Computed values

C10H6Cl2N2S2 (space group P-1) by evGW0@r2SCAN => calculated lowest direct band-gap energy E_dir 4.707 eV
C2N4O4Te3 (space group C2/c) by r2SCAN+D3(BJ) => calculated VBM–CBM gap 0.7 eV
Ga2Bi2Te3S3 (space group Pm) by r2SCAN+rVV10 => calculated VBM–CBM gap 0.2 eV
Ni2Mo3Nb4 (space group P-3m1), [1-100] axis strained uniaxially by -0.75% by HSE06 => calculated VBM–CBM gap 0.0 eV
C10H8ClN3 (space group P-1) by HSE06+D3(BJ) => cell volume per atom 10 Å^3/atom; vs experiment: volume 10.36 Å³/atom (100 K, diffraction)
AlB3N3P (space group Amm2) by r2SCAN => heat of formation -0.4 eV/atom
InCo4Sc5 (space group P4/mmm) by BLYP+SOC (remark: doubtful) => magnetic moment per atom 0.1 μ_B/atom
Mo2Zr3HfGe4 (space group Amm2) by r2SCAN => N(E) within ~0.2 eV of EF 0.295 states/eV per atom
Rb2UBr6 (space group Fm-3m), +3% biaxial strain in the (001) plane by PBEsol+SOC (remark: doubtful) => N(E) within ~0.2 eV of EF 0.695 states/eV per atom
Sn3Pb4S6Se (space group Cm), [010] axis strained uniaxially by +1% by PBEsol => cell volume per atom 25 Å^3/atom
ZnCa (space group Pm-3m) by r2SCAN => bulk modulus B 37 GPa
Pd7Pt3Fe2 (space group C2/m) by PBEsol => polycrystalline longitudinal elastic wave velocity vl 4.842 km/s, vt (polycrystal) 2.380 km/s, Debye temperature from elastic constants 327.9 K